First-principles data

crystal	symmetry	system	method	result	measured
ScGaN2	P4/mmm, #123	external pressure of 6 GPa	SevenNet-0 (machine-learned potential)	lowest ω_opt(Γ) (< 0 if imaginary) 147.6 cm-1	-
BaCuSeF	P4/nmm, #129	-	WC	lowest ω_opt(Γ) (< 0 if imaginary) 25.18 cm-1	-
Mg2CdZnO4	Pm, #6	(001) plane strained biaxially by -2%	DFT-PBEsol	lowest ω_opt(Γ) (< 0 if imaginary) 66.63 cm-1	-
macedonite (PbTiO3)	-	-	PET-MAD-S 1.6 (machine-learned potential)	lowest ω_opt(Γ) (< 0 if imaginary) 94.28 cm-1	-
SiGe	R-3m, #166	+3% (10-10) biaxial strain, out-of-plane dimension fixed	Tersoff (force field)	lowest ω_opt(Γ) (< 0 if imaginary) 142.2 cm-1	-
h-MgO	P6_3/mmc, #194	external pressure of 16 GPa	rigid-ion Morse (force field)	lowest ω_opt(Γ) (< 0 if imaginary) 263.9 cm-1	-
Ag3Cu3Al2	R-3m, #166	-	PET-OMat-S (machine-learned potential)	lowest ω_opt(Γ) (< 0 if imaginary) 52.41 cm-1	-
Fe3Al	Fm-3m, #225	-	DFT-r2SCAN	lowest ω_opt(Γ) (< 0 if imaginary) 180.2 cm-1	-
CsKI2	P-3m1	-	DFT-PBE	lowest ω_opt(Γ) (< 0 if imaginary) 42.62 cm-1; mean electronic dielectric constant ε_∞ 2.768; orientationally averaged refractive index in the long-wavelength limit 1.664; optical anisotropy Δn (n_e − n_o) 0.018	-
ZrOS	P-4m2, #115	-	MACE-MPA-0 (machine-learned potential)	lowest ω_opt(Γ) (< 0 if imaginary) 64.76 cm-1	-
Ga3AlP2As2	Cm, #8	+1.5% strain applied along the [001] axis	r2SCAN+D4	lowest ω_opt(Γ) (< 0 if imaginary) 69.63 cm-1; mean electronic dielectric constant ε_∞ 9.649; orientationally averaged refractive index in the long-wavelength limit 3.106	-
CuAu-ordered Ga2AsP	-	-	DFT-PBE	lowest ω_opt(Γ) (< 0 if imaginary) 87.08 cm-1	-
Lu	P63/mmc	-	WC	lowest ω_opt(Γ) (< 0 if imaginary) 74.78 cm-1	-
KRbAu2	Fm-3m	-0.8% biaxial strain in the (001) plane	PBEsol+D3	lowest ω_opt(Γ) (< 0 if imaginary) 54.21 cm-1	-
ScAlO3 perovskite	Pnma, #62	(001) plane strained biaxially by -2.4%	DFT-PBE	lowest ω_opt(Γ) (< 0 if imaginary) 144.6 cm-1; mean electronic dielectric constant ε_∞ 4.442; orientationally averaged refractive index in the long-wavelength limit 2.108	-
trigonal Se	P3221	-	PBE+D3	lowest ω_opt(Γ) (< 0 if imaginary) 110.8 cm-1	-
In2AlSb3	I-4m2, #119	-	DFT-PBEsol	lowest ω_opt(Γ) (< 0 if imaginary) 38.56 cm-1	-
Cu2FCl	P4/mmm, #123	-	PET-MAD-S 1.6 (machine-learned potential)	lowest ω_opt(Γ) (< 0 if imaginary) -86.42 cm-1	-
LiCuBr2	P-4m2, #115	-	PBE+D3(BJ)	lowest ω_opt(Γ) (< 0 if imaginary) 75.87 cm-1; mean electronic dielectric constant ε_∞ 4.075; orientationally averaged refractive index in the long-wavelength limit 2.019	-
TaSi2	Fddd, #70	-	PET-MAD-S 1.6 (machine-learned potential)	lowest ω_opt(Γ) (< 0 if imaginary) 114.2 cm-1	-
GeSi3	P3m1, #156	(0001) plane strained biaxially by -1.2%	Tersoff (force field)	lowest ω_opt(Γ) (< 0 if imaginary) 147.1 cm-1	-
LiOH	P4/nmm, #129	-	DFT (LDA)	lowest ω_opt(Γ) (< 0 if imaginary) 258.6 cm-1; mean electronic dielectric constant ε_∞ 2.470; orientationally averaged refractive index in the long-wavelength limit 1.572; optical anisotropy Δn (n_e − n_o) -0.036	refractive index 1.464 (at 589 nm)
InBr	Cmcm	-1% uniaxial strain along [100]	DFT (LDA)	lowest ω_opt(Γ) (< 0 if imaginary) 24.60 cm-1	-
ZrSe2	Fm-3m, #225	-	vdW-DF-cx	lowest ω_opt(Γ) (< 0 if imaginary) 120.2 cm-1	-
InAlN2	R-3m, #166	-	DFT-PBEsol	lowest ω_opt(Γ) (< 0 if imaginary) 184.9 cm-1; mean electronic dielectric constant ε_∞ 7.346; orientationally averaged refractive index in the long-wavelength limit 2.710; optical anisotropy Δn (n_e − n_o) 0.129	-
tetradymite-type Sb2SeTe2	R-3m	-	rev-vdW-DF2	lowest ω_opt(Γ) (< 0 if imaginary) 46.35 cm-1	-
Sc5AlN6	P-6m2	-	PET-OMAD-S+D3(BJ) (machine-learned potential)	lowest ω_opt(Γ) (< 0 if imaginary) 139.4 cm-1	-
Mo4AlCP2	P-3m1	-	DFT-PBE	lowest ω_opt(Γ) (< 0 if imaginary) 68.11 cm-1	-
AuTlTe2	I-4m2, #119	-	DFT-PBEsol	lowest ω_opt(Γ) (< 0 if imaginary) 40.41 cm-1	-
Ta2W3N5	Cm	-	MACE-MPA-0 (machine-learned potential)	lowest ω_opt(Γ) (< 0 if imaginary) 100.2 cm-1	-
Ba2ZnTeO6	Fm-3m, #225	(001) plane strained biaxially by +1%	PET-OMAD-S (machine-learned potential)	lowest ω_opt(Γ) (< 0 if imaginary) 54.86 cm-1	-
PbSnSeTe	R3m, #160	-3.6% (0001) biaxial strain, out-of-plane dimension fixed	DFT (LDA)	lowest ω_opt(Γ) (< 0 if imaginary) 54.16 cm-1	-